Simulation summary

As measured, Mg0.4Zn0.6O (alloy, wurtzite, P63mc) has an optical gap of 4.35 eV (film, 298 K, approximate, excitonic absorption edge, barrier layers, optical transmittance). With DD-r2SCANH, we obtain for ordered Mg0.4Zn0.6O (I-4m2) (-3% biaxial strain in the (001) plane, other dimensions held) a calculated lowest direct band-gap energy E_dir of 4.317 eV.

Calculations on Ta3P5 (Cmcm) (+3% biaxial strain in the (010) plane) with r2SCAN yield a volume of 19.7 A^3/atom.

In the lab, AlAs (F-43m) shows a band gap of 2.16 eV. Calculations on AlAs (P4_2/mnm) with GLLB-SC yield a calculated band gap of 2.56 eV.

With MACE-MPA-0 (machine-learned potential), we obtain for Sc2Co2MnFeGe4 (C222) (remark: not the ground state) a formation energy from the elements of -0.46 eV/atom.

Calculations on Au2CuAl (P4/mmm) with r2SCAN-L yield a volume of 15.5 A^3/atom.

Calculations on NiAl3 (C2/m) (+2% uniaxial strain along [100]) with PET-OMAD-S (machine-learned potential) yield a volume of 13.9 A^3/atom.

Calculations on MgZr3N (Pmmm) (-1.2% uniaxial strain along [100]) with r2SCAN yield a near-Fermi-level density of states (DOS, window half-width ≈ 0.2 eV) of 0.531 states/eV per atom, a strain-induced change in total energy of 1.822 meV per atom and a stress along the uniaxial loading direction (positive for tension) of -2.411 GPa.

In experiments on GaN (P63mc) at ambient pressure, the volume is 11.52 Å³/atom (diffraction). Calculations on GaN (R3m) (at 7.5 GPa) with Tersoff (force field) yield a volume of 11.0 A^3/atom.

Calculations on GaAl2P2As (P3m1) (+1.5% biaxial strain in the (0001) plane) with PBEsol on HSE06 bands + SOC yield a directionally averaged electron mobility at room temperature of 361.7 cm²/(V s), a 300 K electron mobility averaged within the strain plane of 396.5 cm²/(V s), a μ_e at room temperature (⊥ strained plane) of 292.2 cm²/(V s), a direction-averaged hole drift mobility at room temperature of 170.9 cm²/(V s), an average μ_h in the strain plane at room temperature of 131.4 cm²/(V s) and a μ_h,⊥ (⊥ to strained plane, T = 300 K) of 249.8 cm²/(V s).

Calculations on Cs2GeCl5Br (I4mm) with r2SCAN yield a lowest ω_opt(Γ) (< 0 if imaginary) of 48.90 cm-1.

Calculations on Sc3Pt2Al (Immm) (-2% biaxial strain in the (001) plane) with r2SCAN yield a volume of 18.5 A^3/atom.

Calculations on MoNiCu2 (P4mm) with HSE06 yield a bulk modulus K of 182 GPa.

Calculations on SrAl2Si2O8 (P-3) with rigid-ion Morse (force field) yield a volume of 13.4 A^3/atom.

With r2SCAN+rVV10, we obtain for h-BN (P6_3/mmc) (at 2 GPa) a change in cell volume of -4.150 %.

Calculations on Zn6TiO8 (Fm-3m) (+1.5% uniaxial strain along [111]) with WC yield a calculated band gap of 1.57 eV.

Calculations on CdSnN2 (R-3m) with N12-SX yield a calculated lowest direct band-gap energy E_dir of 1.101 eV.

Calculations on Mg2IrCuN2 (Pmmm) with MACE-MPA-0 (machine-learned potential) yield a formation energy from the elements of -0.21 eV/atom.

With r2SCAN, we obtain for GeNbSi2C3Sn (Cm) a mean bond length between the Nb site and its 4 nearest neighbours of 2.291 angstrom.

With PBEsol, we obtain for CsCd4Bi3 (P4/mmm) a lowest ω_opt(Γ) (< 0 if imaginary) of -29.45 cm-1.

Calculations on Sr2Au (Fm-3m) with PBEsol yield a formation energy from the elements of -0.47 eV/atom.

Calculations on TaNb2Pt3 (P4/mmm) with MACE-MPA-0 (machine-learned potential) yield a formation energy from the elements of -0.66 eV/atom.

Calculations on CsLiZrBr4Cl2 (C2) with AM05 yield a volume of 36.7 A^3/atom.

Calculations on Mg2CdZnS4 (P-4m2) with PBEsol (remark: without LO-TO splitting) yield a highest-frequency Γ mode without LO–TO splitting of 400 cm-1.

Calculations on AgZrRuRh (F-43m) with PBEsol yield a C44 of 85.09 GPa, an unscreened plasma energy averaged over polarisation directions of 4.081 eV, a bulk resistivity × MFP, directional mean of 9.996 10⁻¹⁶ Ω m² and a Poisson's ratio from the Hill-averaged bulk and shear moduli of 0.398.